Compound; Space group; System; Method; Remark; Mean atomic volume [Å³ per atom]; measured
RhTeS₂; C2/m, monoclinic; under biaxial strain of +2.4% in the (001) plane; HISS; -; 21.5; -
ordered Ga₀.₂Al₀.₈Sb₀.₂As₀.₈; Imm2, orthorhombic; at 6 gigapascals; PET-OMAD-S (machine-learned potential); -; 22.1; -
ordered Hf₀.₅Zr₁.₅CN; Cmmm, orthorhombic; -; optB88-vdW; -; 12.4; -
LiNbO3-type LiTaO₃; -; -; PBEsol; -; 10.5; volume = 10.56 Å³/atom (diffraction)
Cs2RbWF6; Fm-3m; -; r2SCAN; -; 20.7; -
In3BP4; P-4m2; -; r2SCAN; -; 21.8; -
AlAsS₃Se; P1, triclinic; -; PBEsol; -; 24.1; -
HfPtSSe₃; P3m1, trigonal; at 1.5 gigapascals; rVV10; -; 22.7; -
hawleyite (CdS); -; -; PET-MAD-S 1.6 (machine-learned potential); -; 25.4; volume = 24.81 Å³/atom (diffraction)
PbGe; P3m1, trigonal; -; vdW-DF3-opt1; -; 29.0; -
SO₂; C2/c, monoclinic; -; rVV10; -; 14.0; SO2 (Aea2): volume = 18.45 Å³/atom (143 K, diffraction)
Al6N5P; P31m; +1.2% biaxial strain in the (0001) plane; r2SCAN; -; 11.9; -
Rb₂PdS₂; Immm, orthorhombic; uniaxial strain ε = -0.5% along [100]; PET-MAD-S 1.6 (machine-learned potential); -; 26.2; -
Mg2Sn2P3Sb; C2; -; SevenNet-0 (machine-learned potential); -; 27.5; -
Y2Zr2Ag; I4/mmm; -; HSE03; -; 25.3; -
In₂AlP₃; Imm2, orthorhombic; -; vdW-DF3-opt2; -; 24.0; -
SnSi₂Ge₂O₉; C2, monoclinic; -; HISS; -; 11.9; -
GeSe; Cmc2₁, orthorhombic; -; HSE06+D3(BJ); -; 25.1; GeSe (Pnma): volume = 22.91 Å³/atom (diffraction)
Ba₃MoO₆; C2/m, monoclinic; -; PBEsol; -; 16.5; -
CuCdGaS₃; Cm, monoclinic; under biaxial strain of +3% in the (001) plane; PBEsol; -; 20.7; -
Ba₃PtAu₂Sb₃; R32, rhombohedral; -; HSE03; -; 31.0; -
Ag₂VPO₆; C2/m, monoclinic; -; MACE-MPA-0 (machine-learned potential); -; 13.3; volume = 12.33 Å³/atom (diffraction)
RbSnS₂F; P2₁/m, monoclinic; -; r2SCAN; -; 24.6; -
Hg5SeTe4; I-4; -; r2SCAN; -; 34.2; -
Au₂SnSb; R-3m, rhombohedral; under biaxial strain of +0.75% in the (11-20) plane; PBEsol; -; 22.7; -
Ta; Im-3m, cubic; uniaxial strain ε = +1.2% along [111]; HISS+SOC; -; 18.2; unstrained Ta (Im-3m): volume = 18.01 Å³/atom (diffraction)
Ag₄SnSb; P4/mmm, tetragonal; under biaxial strain of +1.5% in the (110) plane; r2SCAN; -; 20.5; -
MnRu₂Sn; Fm-3m, cubic; -; r2SCAN+rVV10; not the ground state; 14.8; -
pyrite-type SnO2; Pa-3; -; PBEsol+D3; -; 11.4; SnO2 (P42/mnm): volume = 11.91 Å³/atom (diffraction)
Ga4As2PSb; I-4; -; r2SCAN; -; 23.5; -
ZrNi₃; Fmmm, orthorhombic; -; r2SCAN+rVV10; -; 12.8; ZrNi3 (P63/mmc): volume = 13.13 Å³/atom (diffraction)
CsLaTe₂; R3m, rhombohedral; uniaxial strain ε = -2.4% along [11-20]; PBEsol; -; 41.3; -